Computed values

## Zr<sub>3</sub>SiO(100) (Cmcm, no. 63), 7.0 Å film
r2SCAN+SOC results
electron work function: 3.13 eV

## Ti2Pd2Sn (R-3m), (0001) surface, 4.7 Å film
PBEsol results
electron work function: 4.36 eV

## Mg<sub>3</sub>Y<sub>2</sub>Cu(10-10) (P6<sub>3</sub>/mmc, no. 194), 5.1 Å film
PBEsol results
electron work function: 3.28 eV

## YScFe<sub>2</sub>CGe<sub>2</sub>(010) (Cm, no. 8), 5.8 Å film
HSE06 results
remark: doubtful
electron work function: 4.07 eV

## Cr2ZnC (R-3m), (11-20) surface, 8.4 Å film
LDA results
electron work function: 3.92 eV

## Pt<sub>2</sub>Cu(100) (Cmcm, no. 63), 7.5 Å film
r2SCAN+SOC results
electron work function: 5.21 eV

## NbMn2S6 (C2/m), sheet, 1 layer
r2SCAN+rVV10 results
electron work function: 5.52 eV

## TiAuZn<sub>2</sub>(110) (F-43m, no. 216), 4.4 Å film
r2SCAN+SOC results
electron work function: 4.41 eV

## Ba2SrAg (Pnma), (100) surface, 4.2 Å film
PBEsol results
electron work function: 2.35 eV

## IrSi(010) (P2<sub>1</sub>/c, no. 14), 20.5 Å film
BEEF-vdW results
electron work function: 4.94 eV
experiment: IrSi (Pnma): work function = 5.08 eV (photoemission in UHV)

## AuAg<sub>4</sub>In(100) (Cmmm, no. 65), 8.2 Å film
HSE12 results
electron work function: 4.28 eV

## HfZrNb2Sn2 (I4mm), (100) surface, 8.0 Å film
r²SCAN results
electron work function: 4.25 eV

## Mo2SeTe3 (Pm), sheet, 1 layer
r2SCAN+rVV10+SOC results
remark: doubtful
electron work function: 4.54 eV

## Ca<sub>4</sub>LaSe<sub>5</sub>(110) (I4/mmm, no. 139), 8.9 Å film
r²SCAN results
electron work function: 2.31 eV

## NiSn<sub>3</sub>(0001) (P6<sub>3</sub>/m, no. 176), 7.9 Å film
r2SCAN+rVV10 results
electron work function: 4.23 eV

## ordered Hf<sub>0.5</sub>Ti<sub>0.5</sub>Te<sub>2</sub> (P2/m, no. 10), atomically thin sheet, 1 layer
r2SCAN+D3(BJ) results
electron work function: 4.91 eV

## TaPdNiTe<sub>3</sub>, neutral V<sub>Ta</sub> in a sheet, 36-atom cell
v2-sregTM results
electron work function: 4.69 eV

## TiNi<sub>2</sub>CuAl<sub>2</sub>(010) (Amm2, no. 38), 8.5 Å film
LDA results
electron work function: 4.58 eV

## ordered SrMg<sub>0.5</sub>Zn<sub>0.5</sub>(110) (P4/mmm, no. 123), 11.0 Å film
rev-vdW-DF2 results
electron work function: 2.69 eV

## Y<sub>3</sub>NiGa<sub>3</sub>Sn<sub>2</sub>(10-10) (P-62m, no. 189), 6.2 Å film
HSE06 results
remark: doubtful
electron work function: 3.63 eV

## CeAl, (110)-oriented slab, about 9 Å thick, with La for the outermost Ce
PBEsol+SOC results
electron work function: 2.82 eV

## TaNi<sub>2</sub>P<sub>2</sub>(11-20) (P-3m1, no. 164), 14.6 Å film
r²SCAN results
electron work function: 4.79 eV

## ScV<sub>2</sub>Ga<sub>4</sub>(101) (I4/mmm, no. 139), 12.0 Å film
HLE17 results
electron work function: 5.16 eV

## HfNb<sub>2</sub>MoC<sub>4</sub>(010) (C2/m, no. 12), 7.9 Å film
AM05 results
electron work function: 3.46 eV

## Hf<sub>2</sub>ZrCN<sub>2</sub>(010) (Immm, no. 71), 11.4 Å film
optPBE-vdW results
electron work function: 2.76 eV

## MgSc<sub>2</sub>Sn<sub>2</sub>(100) (P4/mbm, no. 127), 3.7 Å film
HSE06 results
electron work function: 3.91 eV

## ScNbGe, (001)-oriented slab, about 7 Å thick (on the ordered crystal's own axes), with As for the outermost Sc
r²SCAN results
remark: doubtful
electron work function: 4.44 eV

## MgCrO<sub>3</sub>(0001) (R-3, no. 148), 9.1 Å film
r²SCAN results
electron work function: 6.69 eV

## NiSi, (001)-oriented slab, about 11 Å thick, with Pt for the outermost Ni
r²SCAN results
electron work function: 4.68 eV

## MgIn<sub>8</sub>(001) (I4/mmm, no. 139), 9.8 Å film
BEEF-vdW results
electron work function: 4.00 eV

## IrB(11-20) (P-6m2, no. 187), 7.5 Å film
PBEsol results
electron work function: 5.45 eV

## ScPdSi (Pnma), (001) surface, 7.5 Å film
HSE06 results
electron work function: 3.45 eV